Simulation summary

| Compound | Symmetry | System | observed | Method | Remark | Result |
|---|---|---|---|---|---|---|
| InGaSSe | - | ultrathin sheet, strained +3% along both in-plane axes | - | DFT-HSE06 | doubtful | electron affinity 4.29 eV |
| HfTiS2Se2 | - | ultrathin sheet, strained +1.6% along both in-plane axes | - | DFT-PBEsol | - | electron affinity 5.49 eV |
| Ta2NbMoC2 | P3m1 | - | - | PET-OMAD-S (machine-learned potential) | - | softest optical mode frequency at q = 0 (negative if unstable) 50.22 cm^-1 |
| Cr2OSBr2 | Pmm2 | - | - | LDA+U | - | highest spin magnetic moment among all atomic sites 3.034 μB |
| wurtzite CuCl | P63mc | - | CuCl (F-43m): highest zone-centre phonon 166 cm⁻¹ (4.2 K, inelastic neutron scattering) | GFN1-xTB (tight binding) | without LO-TO splitting | highest optical phonon frequency at Γ 255 cm^-1 |
| W3MoS3Se5 | P3m1 | uniaxial strain ∥ [11-20]: -3% | - | GFN1-xTB (tight binding) | - | energy relative to the unstrained structure 9.719 meV atom⁻¹; σ (uniaxial, tension positive) -5.921 GPa |
| WTeMo2O12 | P4 | -2.25% biaxial strain in (100), no Poisson relaxation | - | DFT-PBEsol | doubtful | electron effective mass 0.22 mₑ |
| AgCd2CCl | Imma | Cm ordering | - | DFT-PBE | - | V/N 19.0 Å^3/atom |
| W2Mo2S3Se5 | P3m1 | - | - | PBE+D3(BJ) | - | lattice parameter along the a axis 3.230 Å; lattice constant c 25.00 Å; ρ 7.720 g cm⁻³; ⟨dNN⟩ 2.470 Å |
| PrMn2CoAl2 | Pmma | - | - | DFT-PBE | - | heat of formation -0.13 eV atom⁻¹ |
| TiSn3S7Se | P3m1 | - | - | LAK | - | electron effective mass 0.89 mₑ |
| CoCuAl3 | I4mm | ε_biax = -2% in the (001) plane | - | DFT-PBEsol | - | V/N 12.8 Å^3/atom |
| Ba3SrTa2O9 | P63/mmc | -2.4% biaxial strain in (10-10), no Poisson relaxation | - | DFT-PBEsol | - | directional harmonic mean hole mass ⟨1/mh*⟩⁻¹ 2.648 mₑ; energy relative to the unstrained structure 13.88 meV atom⁻¹; average in-plane normal stress (+ tensile, − compressive) -5.653 GPa |
| Hf2Pd | I4/mmm | - | volume 19.48 Å³/atom (diffraction) | PET-OMAD-S (machine-learned potential) | - | V/N 18.9 Å^3/atom |
| GaAl2N2As | P21 | - | - | HSE06@PBE | - | calculated E_gap 2.88 eV |
| BaSrGa4 | Pmmm | keeping the BaCaGa4 lattice | - | DFT-PBE | without LO-TO splitting | highest optical phonon frequency at Γ 218 cm^-1 |